Formula  Symmetry  System  Theory  Remark  Result  lab value
[RuO(O$_2$)(OH)$_2$(H$_2$O)] species in an aqueous medium  -  trigonal bipyramidal, triplet, ligand bound by 1 O; ligand, in any protonation state: peroxide  ωB97M-V/SMD//B3LYP-D4 with no outer waters  a ligand is largely a radical, so the oxidation state is only formal  Ru IAO atomic charge 1.65 e; sum of IAO partial charges over the atoms of the O$_2$ ligand -0.56 e; sum of IAO atomic charges over the coordinated water molecule 0.19 e; IAO partial charge on the oxo oxygen -0.52 e; IAO charge per coordinated OH group (avg.) -0.38 e; max q$_{IAO}$(H) 0.448 e  -
PdSiZr  No. 62  short axis b, intermediate axis a, long axis c  DFT (r2SCAN)  -  a-axis lattice constant 6.637 angstrom; lattice constant b 3.897 angstrom; unit cell dimension c 7.613 angstrom  a = 6.59, b = 3.89, c = 7.57 Å (quoted from experiment, on the paper's own axes)
V_O–2H complex near the interface of a-HfO$_2$ on a-InGa$_3$Zn$_2$O$_8$  -  1.0 Å into the a-HfO$_2$ from interface 1  HISS  one site in one model; the passivant doesn't stay bonded at the defect; includes a wider rearrangement of the stack; the same calculation in HSE06 missed its lab check  thermodynamic transition level ε(+4/+2) relative to the valence band maximum of amorphous InGa$_3$Zn$_2$O$_8$ 3.81 eV  -
bare Co(0001)  -  Ge atom (in GeH; bonded to H, and to 3 Co of the surface) of reacted GeH4 (split into GeH (on Co) and 3 × H (on Co)), coverage 1.19 per nm²  r2SCAN ΔSCF on r2SCAN+rVV10 geometries  not checked against measurements; a 3p hole stands in for the 3d one; other products may be lower  ΔBE(Ge 3d5/2) vs. Ge bonded to 4 H in gas-phase GeH$_4$, after adding the work function Φ of the adsorbate-free surface -2.95 eV; initial-state Ge 3d5/2 CLS vs Ge bonded to 4 H in GeH$_4$(g), after adding Φ of the adsorbate-free surface 1.13 eV; core-hole relaxation component of the germanium 3d5/2 binding energy shift relative to Ge bonded to 4 H in an isolated GeH$_4$ molecule, vacuum-aligned by adding the work function of the adsorbate-free slab -4.08 eV  -
the reaction Zn(C2H5)(acac)* → Zn(acac)* + C2H5* on Cu(111)  -  acac: acetylacetonate  harmonic transition-state theory on optB88-vdW//rev-vdW-DF2  the same calculation in rev-vdW-DF2 missed its lab check on barriers  log10 of the forward rate constant in s⁻¹ at 200 °C 9.1; log10 of the forward rate constant in s⁻¹ at 300 °C 9.7; log10 of the forward rate constant in s⁻¹ at 400 °C 10.2; 300 °C reverse rate constant per site at unit coverages, log10(k/s⁻¹) 10.9; log10 of the reactive sticking coefficient at 300 °C 0.0  -
substitutional W on the Sc site at the Σ5 (310)[001] symmetric tilt grain boundary in L1₂-ordered Al$_3$Sc  -  solute replacing Sc at 0.4 Å from the GB plane, coverage of 1 atom per 1.06 nm²  DFT (r2SCAN)  not checked against measurements  impurity segregation energy with respect to a substitutional lattice site in bulk Al$_3$Sc (negative if bound) -0.07 eV  -
amorphous InGaZnO_x (In/Ga/Zn molar ratio 2/3/1)  -  O atom (neighbours In at 2.12 Å (which has 5 O), In at 2.22 Å (5 O), In at 2.24 Å (6 O), In at 2.36 Å (4 O); 3.19 Å from the defect) at an O vacancy (charge +1; the missing O was bonded to 1 In and 2 Ga; nearest metals Ga at 1.8 Å, In at 1.9 Å, Ga at 2.8 Å, Ga at 3.2 Å and Ga at 3.6 Å)  HSE06 on r2SCAN geometries  a learned potential made the glass; this form is never the stable one in HSE06  s-projected atomic spin population (PAW sphere) 0.005 electrons; atomic p spin population (PAW sphere) 0.057 electrons  -
O-site F dopant in amorphous InGaZnO (In/Ga/Zn = 1/2/1)  -  original site bonds O–Ga 1.85 Å, O–Zn 1.94 Å, O–In 2.27 Å, E$_F$ = E$_{CBM}$, chemical potentials from ½F$_2$ and ½O$_2$  DFT (r2SCAN)  a learned potential made the glass; not checked against measurements; one site in one model  ΔE$_f$ (charge +1) -1.13 eV  -
diamond cubic Si  Fd-3m  Y on Si's site, net spin 0 μB at charge +1 and 1 μB at charge 0  HISS  one vibration describes it poorly; from an extrapolated curve; such values missed their lab check  Huang–Rhys factor on the q = +1 potential energy surface, starting from the q = 0 structure 45  -
monoclinic hafnium oxide  -  native oxygen interstitial, spin state with total moment 1 μB for defect charge +1 and 0 μB for defect charge 0  DFT (r2SCAN)  one vibration describes it poorly; such values missed their lab check  effective phonon energy at charge +1, +1/0 configuration coordinate 22 meV; Huang–Rhys factor on the q = 0 potential energy surface, starting from the q = +1 structure 49; effective phonon energy at charge 0, +1/0 configuration coordinate 29 meV; emission bandwidth at 0 K for electron capture by a center of charge +1 0.40 eV  -
Al$_2$O$_3$ film on the Ga-terminated GaAs(001) substrate  -  Al atom (bonded to 4 O at 1.74 to 1.82 Å; 6.5 Å into the amorphous Al2O3 from the interface) in a stack  r2SCAN ΔSCF on HSE06 geometries  atoms' shifts narrowly missed their lab check; one small model of the interface; the frozen core made Al's shifts 12% off in test molecules  Al 2p core-level shift with respect to the mean binding energy in the a-Al$_2$O$_3$ interior -0.05 eV  -
HF attack on a Ga(OH)$_2$(H$_2$O)-AsH$_2$ cluster representing GaAs with Ga–As bond rupture in aqueous medium  -  1 M etchant, 3 more waters treated explicitly, bond from the metal to the incoming group forms first  DLPNO-CCSD(T)/CBS//B3LYP-D4 plus ωB97M-V/SMD solvation  this method missed its lab check; the metal has fewer neighbors than in many solids, so may react far more easily than its film; the metal may hold too few waters; ωB97M-V's barriers on metals are below measured ones  Gibbs free energy of activation ΔG‡ at 25 °C for the greatest climb from the reactants or any previously reached minimum 86.6 kJ/mol; log10 of the Eyring rate constant per bond (s⁻¹) at 25 °C and 1 M etchant -2.4  -
the reaction CH3C(C)CHCC* → CH3C(C)CHC* + C* on Ru(0001) precovered with 11.8 O per nm²  -  1.02 nm² cell  rev-vdW-DF2  this method missed its lab check on clean surfaces' barriers  transition-state energy relative to the adsorbed reactant 1.81 eV; reverse reaction barrier with respect to separately adsorbed products 1.10 eV; transition-state energy relative to that on the clean surface, both referenced to the gas phase 2.94 eV  -
an isolated pair of neutral Sb and Ta atoms  -  lowest electronic state found  scalar-relativistic r2SCAN  -  energy of the highest occupied orbital at an internuclear distance of 0.4 Å -4.71 eV; energy of the highest occupied orbital at an internuclear distance of 0.45 Å -4.56 eV; energy of the highest occupied orbital at an internuclear distance of 0.5 Å -4.61 eV; energy of the highest occupied orbital at an internuclear distance of 0.6 Å -5.69 eV; energy of the highest occupied orbital at an internuclear distance of 0.7 Å -5.42 eV; energy of the highest occupied orbital at an internuclear distance of 0.8 Å -5.33 eV  -
layered hexagonal Al$_{0.75}$Sc$_{0.25}$N held planar, containing substitutional oxygen on 6.25% of anion sites compensated by vacancies on 2.08% of cation sites  -  stress-free, Al$_{35}$Sc$_{12}$N$_{45}$O$_3$ SQS supercell, one configuration  r2SCAN+rVV10  -  ECN of Al 4.6; average bond length of Al 1.961 angstrom; ECN of Sc 4.9; average bond length of Sc 2.097 angstrom; ECN of N 4.5; average bond length of N 1.991 angstrom  -
abstraction reaction CuCl(g) + SiH$_3$(g) → Cu(g) + SiH$_3$Cl(g)  -  -  CCSD(T)//ωB97X-D3(BJ)  the same calculation in ωB97M-V missed its lab check on transition metals' reaction enthalpies  enthalpy of reaction at 298 K -84.3 kJ/mol  -
gaseous Ru(cod)  -  name: (1,5-cyclooctadiene)ruthenium  r2SCAN-D4//ωB97X-D3(BJ)  not checked against measurements; more diffuse functions might bind the anion more  electron affinity E(optimized neutral) − E(optimized anion) 0.18 eV; VDE of the anion 0.18 eV  -
bare α-Al2O3(0001)  -  reaction NH3 → NH2* + H* (dissociative adsorption), 1.37 nm² cell  transition-state theory on HSE06-D3(BJ)//r2SCAN+rVV10  r2SCAN+rVV10 missed its lab check on barriers  base-10 logarithm of the rate constant (s⁻¹) at 100 °C, with the adsorbed state as the initial state 0.5; base-10 logarithm of the rate constant (s⁻¹) at 200 °C, with the adsorbed state as the initial state 2.8; base-10 logarithm of the rate constant (s⁻¹) at 300 °C, with the adsorbed state as the initial state 4.3; base-10 logarithm of the rate constant (s⁻¹) at 400 °C, with the adsorbed state as the initial state 5.3  -
gaseous Hf(NH2)(NMe2)2  -  name: amidobis(dimethylamido)hafnium  binary-encounter-Bethe (BEB) theory on Hartree-Fock orbitals with an ωB97M-V threshold  not checked against measurements; Hartree-Fock's electronic state may differ from DFT's  total ionization cross section at an incident electron energy of 8 eV 0.816 Å²; total ionization cross section at an incident electron energy of 10 eV 1.57 Å²; total ionization cross section at an incident electron energy of 12 eV 2.73 Å²; total ionization cross section at an incident electron energy of 15 eV 4.85 Å²; total ionization cross section at an incident electron energy of 20 eV 9.49 Å²; total ionization cross section at an incident electron energy of 30 eV 16.3 Å²  -
gas-phase DI channel e⁻ + IrF$_3$ → 2e⁻ + IrF$_2$⁺ + F  -  -  r2SCAN-D4//ωB97X-D3(BJ)  not checked against measurements  thermodynamic energy threshold E$_{thr}$ at 0 K 13.74 eV  -
bare WC(0001), ending in W  -  full inhibitor layer of aniline (bound by aniline → C6H6N* + ½ H2), lateral cell area 0.88 nm², 3.4 molecules per square nanometre  r2SCAN+rVV10  another form of the layer is likelier  vacuum level relative to the Fermi level, E$_{vac}$ − E$_F$ 2.67 eV  -
amorphous Ga2O3  -  Ga atom (neighbours O at 1.78, 1.84, 1.85 and 1.86 Å; nearest metal Ga at 2.80 Å; 2.35 Å from the defect) at an O vacancy (charge +2; the missing O was bonded to 3 Ga; nearest metals Ga at 2.2 Å, Ga at 2.4 Å, Ga at 2.7 Å, Ga at 3.4 Å and Ga at 3.5 Å)  r2SCAN ΔSCF  not checked against measurements; a learned potential made the glass; without the cell's charged background, about 0.2 eV higher per unit of positive charge  gallium 2p core-level binding energy minus its mean value in the film without defects 0.19 eV  -
C  Fd-3m  Mo on C's site, net spin 0 μB at charge +2 and 1 μB at charge +1  hybrid DFT (HSE06)  -  E(+1/+2) - E$_{VBM}$ 0.12 eV; E$_{CBM}$ - E(+1/+2) 5.17 eV  -
WSi$_2$ (tungsten disilicide)  No. 139  freestanding 0.59-nm-thick (101)-oriented thin film, 6 atomic layers thick, terminated on each side by Si 0.99 Å above the next W plane before relaxation, current in the [1$\bar{1}$$\bar{1}$] direction at 300 K  PBEsol on rescaled r2SCAN geometries  not checked against measurements  conductance per unit width in the ballistic limit 5.67 G₀/nm; ballistic conductance per unit area 0.740 ×10¹⁵ S/m²; ballistic conductance per unit area relative to bulk 4.41; σ/σ$_{bulk}$ (same constant τ) 2.08  -